Simulation summary

* α-lithium metaborate: r2SCAN0 calculated Eg^dir 8.64 eV; vs lab value: optical gap = 7.56 eV (vacuum-UV transmission cutoff)
* KBOC in #160, structure relaxed at the r²SCAN level: LC-ωPBE calculated Eg^dir 12.56 eV
* B2 cesium chloride: B3LYP calculated Eg^dir 6.47 eV; vs lab value: band gap = 8.1 eV
* Ruddlesden-Popper strontium orthotitanate in #139: HSEsol calculated Eg^dir 3.73 eV
* K2Sn2S5 in C2/c, on the r2SCAN+rVV10 structure: LC-ωPBE calculated Eg^dir 7.26 eV
* δ-CsPbI3 in Pnma, on the r2SCAN+rVV10 structure: evGW0 calculated Eg^dir 4.20 eV
* Cs3Cu2I5 in #62: revPBE+D3 calculated Eg^dir 2.63 eV; vs lab value: band gap = 3.8 eV (single crystal)
* antifluorite potassium selenide, r2SCAN+rVV10 optimized structure: B3LYP calculated Eg^dir 3.56 eV
* ThOS in P4/nmm: hybrid DFT (HSE06) calculated Eg^dir 2.01 eV; vs lab value: band gap = 2.22 eV (single crystal, single-crystal optical absorption)
* Ba3Er2P4S16 in #60, structure relaxed at the r²SCAN level: B3LYP (remark: 4f levels left out) calculated Eg^dir 3.82 eV
* Ba3ThSe7 in #44, r2SCAN+rVV10 optimized structure: DD-RSH-CAM with spin-orbit coupling calculated Eg^dir 2.15 eV
* Rb3Sb2Br9 in #164: B3LYP calculated Eg^dir 3.11 eV; vs lab value: optical gap = 2.48 eV
* Li2ZnGe in F-43m, on the r2SCAN structure: mBJ calculated Eg^dir 1.23 eV
* strontium selenate in #14: r2SCAN0 calculated Eg^dir 7.47 eV
* Na2CdGe2Se6 in #9, r2SCAN+rVV10 optimized structure: r2SCAN0 calculated Eg^dir 3.35 eV
* BIBO (bismuth triborate): r2SCAN0 calculated Eg^dir 7.05 eV